We ran HSE06 on In4HgAs4Se (space group No. 160) and found that its HSE06 Fermi surface complexity factor for electrons is 0.8, its HSE06 conduction-band effective mass in the light-mass direction is 0.03 m_0, its largest principal electron effective mass (HSE06) is 0.03 m_0, its smallest HSE06-calculated vertical energy difference between the electron band and the next band near the CB edge is 1.15 eV, its assured n-type complexity factor calculated with the HSE06 hybrid functional is 0.8 and its assured electron DOS mass mde calculated with the HSE06 hybrid functional is 0.03 m_0.

We ran r2SCAN+rVV10 on 2H-WS2 (space group No. 194) and found that its lattice thermal conductivity along the a axis at 300 K from the Boltzmann transport equation with r2SCAN is 201.44 W/mK, its phonon thermal conductivity along b at 300 K from r²SCAN Boltzmann transport calculations is 201.44 W/mK, its phonon mean free path at which the normalized cumulative κL reaches 0.5 (BTE with r2SCAN, T = 300 K) is 373.0 nm, its isotope-pure κph at T = 300 K, averaged over directions (BTE, r2SCAN) is 185.30 W/mK, its τ_4ph⁻¹/τ_tot⁻¹ for heat-carrying modes (r2SCAN-BTE, T = 300 K) is 4.6 % and its largest principal value of the r2SCAN BTE lattice thermal conductivity tensor at 300 K is 201.44 W/mK. Measurements on it find a thermal conductivity of 124 W/(m K) (in the basal plane, 295 K).